Al5S8 (F-43m), (001) surface, 4.9 Å film
functional: DFT (PBEsol)
work function: 6.2 eV

(10-11) rhombohedral ScYO3 surface (R-3, rhombohedral), 13.6 Å thick film
functional: HSE03+SOC
calculated smallest direct gap: 4.233 eV

monoclinic Cr2ScTe4 (C2/m, monoclinic)
functional: DFT (PBEsol)
density of states within about 0.2 eV of the Fermi level: 0.538 states/eV per atom
spin polarisation near the Fermi level: 46.83 %
largest spin moment on one atom: 3.227 μB

(010) monoclinic LiPoO2Br surface (P2_1/m, monoclinic), 8.2 Å thick film
functional: PET-MAD-S 1.6 (machine-learned potential)
surface energy: 0.4 J/m²

(100) orthorhombic Al3Zr2 surface (Fdd2, orthorhombic), 11.9 Å thick film
functional: r2SCAN+rVV10
work function: 3.9 eV

cubic SrSiO3 (Pm-3m, cubic), substitutional zirconium impurity at the strontium site (Zr_Sr), on 1 of 8 sublattice sites
functional: MACE-MPA-0 (machine-learned potential)
substitution energy: 2.0 eV

monoclinic AlGa5InSb7 (Cm, monoclinic), neutral aluminum self-interstitial (Al_i), relative to the pure elements, supercell of 42 atoms
functional: BEEF-vdW
remark: doubtful: it includes the strain energy of another functional's geometry
formation energy: 1.7 eV

Fe5Ga (C2/m)
functional: DFT (PBEsol)
formation energy: -0.1 eV per atom

β-GaAgO2
functional: hybrid DFT (HSE06)
lattice constant a: 5.605 Å
lattice constant b: 7.150 Å
lattice constant c: 5.514 Å
density: 6.301 g/cm³
mean distance to the nearest neighbour: 1.967 Å
shortest distance between two atoms: 1.839 Å
experimental value: a = 5.562, b = 7.147, c = 5.469 Å (synchrotron powder XRD, on the paper's own axes)

orthorhombic Sn4Pb4Se5STe2 (Fmm2, orthorhombic)
functional: PET-OMat-S (machine-learned potential)
highest zone-centre vibration of the computed cell: 148.7 cm⁻¹
energy of mixing from Pb2Sn2S3Te and Pb2Sn2Se3Te in the Pmm2 structure: -1.749 meV/atom

(11-20) hexagonal ScPo surface (P6_3/mmc, hexagonal), 4.0 Å thick film
functional: r2SCAN+D3(BJ)
surface energy: 0.6 J/m²

Mn8Co10NiPd (I4/mmm)
functional: DFT (r2SCAN)
net magnetic moment: 2.0 μB per atom